Calculated properties

| formula | space group | system | experiment | functional | remark | result |
|---|---|---|---|---|---|---|
| pseudobrookite Ti2MgO5 | - | - | volume 11.37 Å³/atom (diffraction) | r²SCAN+rVV10 | - | volume 11 Å³ per atom |
| MgCdSb4 | F222 | temperature: 300 | - | Boltzmann equation in r²SCAN+rVV10 | - | orientation-averaged phonon thermal conductivity at 300 K from r²SCAN Boltzmann transport calculations 2.34 W/(m·K); lattice thermal conductivity along the least conductive direction at 300 K (BTE, r2SCAN) 1.67 W/(m·K); lattice thermal conductivity anisotropy ratio κ_max/κ_min at 300 K (BTE, r2SCAN) 1.76; average phonon broadening relative to mode frequency at 300 K from the BTE with the r2SCAN functional 1.60 %; ratio of coherence conductivity κ_c to total lattice thermal conductivity κ_L at 300 K (BTE with the r2SCAN functional) 2.00 % |
| GaGe2AsTe6 | R3 | - | - | r²SCAN+rVV10 | - | shear modulus of elasticity 16 GPa; Young's modulus 41 GPa |
| xenotime-type LuPO4 | - | - | optical gap 8.6 eV (host exciton creation energy) | r2SCAN meta-GGA | - | calculated energy gap 6.8 eV |
| AlSbO4 | P2/c | - | - | r²SCAN, quasi-harmonic to first order | - | average linear CTE at 300 K (r2SCAN) 4.8 ppm/°C; r²SCAN mean coefficient of linear thermal expansion (CLTE) between 300 and 1000 K 6.5 ppm/°C; mode-averaged Grüneisen parameter at 300 K calculated with the r²SCAN functional 1.11; isochoric temperature derivative of pressure at 300 K from r2SCAN 3.10 MPa/K |
| Ta4Cu2O11 | C2/c | - | - | r²SCAN+U | - | formation energy per atom -2.7 eV atom⁻¹ |
| α-MoCuO4 | - | - | - | r²SCAN+U | the magnetic order is undecided | net magnetic moment μ 0.2 μ_B/atom |
| Ir2Si | Fm-3m | - | - | r2SCAN meta-GGA | - | K_0 277 GPa |
| AlTa4TiGe2 | I4/mcm | - | - | r2SCAN meta-GGA | - | net magnetic moment μ 0.0 μ_B/atom |
| OsFeCa2O6 | P21/c | gap: own, wavelength: 589, thickness: 50 | - | r²SCAN+U with independent particles and r²SCAN+U's gap, at long wavelengths | - | n(0) (IPA) 2.70; long-wavelength birefringence in the independent-particle approximation 0.046 |
| HfCaTeO6 | P312 | wavelength: 193, thickness: 2000, diameter: 80, bias: 5, gap: HSE06, bands: semilocal | - | a photodiode's simulation (drift-diffusion, with HSE06's gap and AMSET on r²SCAN's bands) | - | photodetector bandwidth 3.28 GHz; photodiode quantum efficiency (QE) at 193 nm 100 %; bandwidth-efficiency product (BEP) 3.28 GHz; saturation photocurrent density 271.8 A/cm² |
| Cr3Ni2RbCsO12 | P213 | - | - | r²SCAN+U | - | calculated energy gap 2.8 eV |
| Co4MnY | I-4m2 | - | - | r2SCAN meta-GGA | - | calculated energy gap 0.0 eV |
| Ga4AuAg3Te8 | P-4 | temperature: 300 | - | Boltzmann equation in r²SCAN+rVV10 | - | direction-averaged lattice thermal conductivity κ_L at 300 K from dispersion-corrected r2SCAN 0.61 W/(m·K); lattice thermal conductivity along the least conductive direction at 300 K (BTE, r2SCAN) 0.51 W/(m·K); lattice thermal conductivity anisotropy ratio κ_max/κ_min at 300 K (BTE, r2SCAN) 1.29; average phonon broadening relative to mode frequency at 300 K from the BTE with the r2SCAN functional 5.13 % |
| Be3As2 | P-1 | - | - | HSE06 hybrid DFT | - | calculated energy gap 1.2 eV |
| IrTe2 | Pnnm | - | - | r²SCAN+rVV10 | - | formation energy per atom -0.2 eV atom⁻¹ |
| SnNd2S4 | I-42d | - | - | r2SCAN meta-GGA | - | formation energy per atom -1.8 eV atom⁻¹ |
| SnZr2 | I4/mcm | spin-orbit: if heavy | - | the bands' velocities (r²SCAN, with PBEsol's spin-orbit correction) | - | plasma frequency (r2SCAN, with any SOC correction) 3.31 eV |
| BiLa3O7 | Cmcm | - | - | r2SCAN meta-GGA | - | volume 16 Å³ per atom |
| MgCdSi2P4 | Pc | - | - | HSEsol | - | volume 21 Å³ per atom |
| Be6PdPtTe8 | Pmm2 | - | - | r²SCAN+rVV10 | - | volume 23 Å³ per atom |
| TeS2 | P-3m1 | - | - | HSE06 hybrid DFT | - | calculated min. direct gap 0.66 eV |
| ordered Sn0.5Si0.5O2 | I41/amd | wavelength: 248, thickness: 2000, diameter: 80, bias: 5, gap: HSE06, bands: semilocal | - | HSE06, with r²SCAN's spin-orbit correction | - | calculated energy gap of the photodiode's absorbing layer 4.26 eV |
| BeLi2Se2 | Ibam | - | - | DD-RSH-CAM with spin-orbit coupling | - | calculated energy gap 4.6 eV |